Crystal; Symmetry; Case; Method; Remark; Ionization potential [eV]; measured
monoclinic SiGe; Cm; (0 1 0) slab, film thickness: 6.0 Å, termination: H; LDA; -; 4.59; -
trigonal Al6SbAs5; P31m; (10-10) slab, film 12.2 angstroms in thickness; SCAN; -; 5.48; -
trigonal AlBN2; P3m1; (11-20) slab, film 5.7 angstroms in thickness; PBEsol; -; 5.13; -
NaCl-type CsI; -; (1 1 0) slab, film 10.8 angstroms in thickness; PBE+D3(BJ); -; 5.17; CsI (Pm-3m): ionisation energy = 6.45 eV (photoelectric threshold)
orthorhombic CrSBr; Pmmn; 2D sheet, 2L; r2SCAN; -; 6.39; -
monoclinic SiGe2N4; P2_1/m; (0 1 0) slab, film 7.6 angstroms in thickness; optB86b-vdW; -; 6.08; -
trigonal InAl2P3; P3m1; (11-20) slab, film 4.0 angstroms in thickness; PBE0@PBE; -; 6.69; -
rhombohedral Cs4PBr; R-3m; (11-20) slab, film 12.5 angstroms in thickness; PBE; -; 1.92; -
In2SSe2; -; 2D sheet; r2SCAN; doubtful; 6.55; -
RbC2N3; -; thin (100)-oriented layer, roughly 9 angstroms thick; LDA; -; 6.50; -
orthorhombic Bi2Se3; Pnma; (001) surface, 11.4 Å film; HSE06@PBE; -; 5.93; -
monoclinic AuTlI4; P2_1/c; 2D sheet, 2L; PBEsol; -; 5.80; -
zinc-blende ZnS; F-43m; (110) surface, 3.8 Å film; PBE+D3(BJ); -; 6.07; ionisation energy = 7.5 eV ((110) face, photoemission)
orthorhombic HfSnS4; Imma; (1 1 0) slab, film 10.4 angstroms in thickness; r2SCAN; -; 6.46; -
rhombohedral ScInN2; R-3m; (11-20) slab, film 9.8 angstroms in thickness; PBE; -; 4.23; -
Li3Ga2AlO6; C2/m; (010) surface, 13.0 Å film; PBEsol; -; 5.79; -
wurtzite CdS; P6_3mc; (11-20) slab, film 8.4 angstroms in thickness; PW91; -; 6.11; CdS (P63mc): ionisation energy = 7.26 eV (photoemission)
rhombohedral Al2PAs; R3m; (11-20) slab, film 9.9 angstroms in thickness; PBEsol; -; 5.50; -
stishovite (SiO2); P4_2/mnm; (0 0 1) slab, film 8.1 angstroms in thickness; r2SCAN; -; 7.20; SiO2 (amorphous): ionisation energy = 9.4 eV
monoclinic Mg2Cd2HgTeSe4; C2; (1 0 0) slab, film 4.8 angstroms in thickness; PBEsol; -; 5.71; -
trigonal GaAl2As2Sb; P3m1; (11-20) slab, film 4.1 angstroms in thickness; PBEsol; -; 5.35; -
cotunnite HfO2; Pnma; (001) surface, 13.0 Å film; HSE06@PBE; -; 8.89; -
monoclinic HfSSe; Cm; 2D sheet, 1L nanosheet; PBE; -; 6.08; -
ZrSnN2Cl2; C2/m; sheet, 2 layers; PBE+D3(BJ); -; 7.05; -
trigonal SnGe2Se2Te; P3m1; (11-20) slab, film 6.2 angstroms in thickness; optB88-vdW; -; 5.10; -
rhombohedral InSbSeTe2; R3m; 2D sheet, 1L nanosheet; HSE06; doubtful; 4.79; -
TiWO5; Pmn21; (100) surface, 9.5 Å film; r2SCAN; -; 6.91; -
tetragonal K4IrO4; I4/m; (1 0 0) slab, film 15.6 angstroms in thickness; PW91; -; 1.10; -
GaAl2P3; P3m1; (11-20) surface, 7.7 Å film; PBEsol; -; 5.64; -
tetragonal AlPO4; I-4; (1 0 0) slab, film 5.1 angstroms in thickness; PBEsol; -; 8.46; -
wurtzite CdSe; P6_3mc; (10-10) slab, film 7.6 angstroms in thickness; WC; -; 5.72; CdSe (P63mc): ionisation energy = 6.65 eV
zinc-blende AlP; F-43m; (1 1 0) slab, film 3.9 angstroms in thickness; RPBE+D3; -; 5.96; -